DFT results

According to WC, bcc V has a DOS within ~0.4 eV of E_F of 1.665 states/eV per atom.
At the PBEsol level, substitutional gallium on the tin site (Ga(Sn)) in SnGe3 [No. 122] (1 out of 8) shows a DOS within ~0.4 eV of E_F of 0.135 states/eV per atom.
According to r²SCAN, a neutral vacant carbon site (Va(C)) (site 1 of 3) in Ti5Nb3C4 [No. 8] (24 atoms per supercell) has a DOS within ~0.4 eV of E_F of 0.654 states/eV per atom.
According to r2SCAN+rVV10, TaRhCu2Ni2 [No. 44] has a DOS within ~0.4 eV of E_F of 0.689 states/eV per atom and a formation energy referenced to the F-43m phases of TaRhNi4 and TaRhCu4 of 13.91 meV atom⁻¹.
At the HSE06 level, Mo substituting for W in HfWTi2O8 [P-4m2] (1 in 4) shows a DOS within ~0.4 eV of E_F of 0.111 states/eV per atom.
At the N12 level, substitutional rhenium on the cobalt site (Re(Co)) in L12-ordered CoPt3 (1 out of 8) shows a DOS within ~0.4 eV of E_F of 1.327 states/eV per atom, a spin polarization P close to the Fermi level of -37.81 %, a total magnetization of the cell of 19.25 μ_B and a maximum local spin moment of 1.887 μ_B.
According to LDA, substitutional tin on the gallium site (Sn(Ga)) (9-fold site) in CaAg6Ga4 [No. 187] (1 out of 12) has a DOS within ~0.4 eV of E_F of 0.354 states/eV per atom.
At the r2SCAN+D3(BJ) level, TiMo3Se8 [No. 187] shows a DOS within ~0.4 eV of E_F of 0.154 states/eV per atom.
At the PBEsol level, neutral selenium on the copper site (Se(Cu)) in CuIn2S2Se2 [No. 5] (35 atoms per supercell) shows a DOS within ~0.4 eV of E_F of 0.451 states/eV per atom.
According to HSE06, neutral yttrium on the palladium site (Y(Pd)) (site 3 of 4) in YTi2Pd9 [No. 123] (24 atoms per supercell) has a DOS within ~0.4 eV of E_F of 0.353 states/eV per atom.
At the TM level, a neutral vacant hafnium site (Va(Hf)) in HfCoSi [No. 129] (24 atoms per supercell) shows a DOS within ~0.4 eV of E_F of 0.621 states/eV per atom.
At the HSE06 level, Co [Fm-3m] shows a DOS within ~0.4 eV of E_F of 0.451 states/eV per atom, a spin polarization P close to the Fermi level of -50.19 % and a maximum local spin moment of 1.916 μ_B. Experimentally, Co (cubic close-packed (fcc), nanocrystalline, Fm-3m) has an ordered moment of 1.8 μB (film, 21.6 nm, for Co, 300 K, SQUID magnetometry).
According to r2SCAN+SOC, substitutional lutetium on the scandium site (Lu(Sc)) in ScAgZn2 [No. 225] (1 out of 8) has a DOS within ~0.4 eV of E_F of 0.352 states/eV per atom.
At the r²SCAN level, Y3NiAl3Ge2 [No. 157] shows a DOS within ~0.4 eV of E_F of 0.430 states/eV per atom.
According to PBEsol, NbRh2Pt [No. 123] has a DOS within ~0.4 eV of E_F of 0.573 states/eV per atom.
At the PBEsol level, Ba4Ni [No. 43] shows a DOS within ~0.4 eV of E_F of 0.977 states/eV per atom.